PBE+D3 predicts that beta-quartz silica (uniaxial [1-100] strain of +2.4%) has a calculated smallest direct gap of 5.759 eV. In experiments on unstrained SiO2 (P42/mnm), the optical gap is 8.75 eV (single crystal, 290 K, optical absorption threshold). GW (G0W0 from PBE) predicts that B1 barium telluride has a calculated smallest direct gap of 2.913 eV. HSE06 hybrid DFT gives monoclinic Zn2SbAsO7 in C2/m (lattice parameters set to Zn2VAsO7 values) a calculated smallest direct gap of 3.743 eV. r2SCAN+rVV10 gives antiperovskite Ca3PbO in Pm-3m (uniaxial [110] strain of -1%) (remark: doubtful: the gap is so narrow that the bands may be crossed or inverted) a calculated smallest direct gap of 0.059 eV.